Compound; Space group; System; Functional; Remark; Result; observed
GeSiO4; P2_1/c; -; GGA-PBEsol; -; "a 4.588 Å; length of lattice vector b 4.571 Å; cell parameter along the c axis 4.590 Å; calculated density 5.686 g/cc; average nearest-neighbor distance 1.816 Å; interaxial angle β in the conventional cell 92.11 °"; -
CrTiCN; P4/mmm; -; PW91; not the ground state; magnetization M 0.5 μB/atom; -
orthorhombic tridymite (silica); C222_1; +3% uniaxial strain along [010]; Tersoff (force field); -; V/N 16 Å3/atom; unstrained SiO2 (C2221): volume = 15.08 Å³/atom (diffraction)
sulfur; P3_121; +1.6% biaxial strain in the (11-20) plane; HSE06@PBE; -; theoretical min. direct gap 2.885 eV; -
Na6PBi; R-3m; +1.2% biaxial strain in the (0001) plane; GGA-PBE; -; theoretical band gap 0.0 eV; -
PbSnTe2; P4/mmm; +1.5% uniaxial strain along [100], other dimensions held; vdW-DF; -; "elastic strain energy 1.695 meV/atom; σ (uniaxial, tension positive) 0.914 GPa"; -
Ge4SSe2Te; Pm; -; DFT-LDA; -; V/N 22 Å3/atom; -
TaNb; Cmmm; -; MACE-MPA-0 (machine-learned potential); -; V/N 18 Å3/atom; -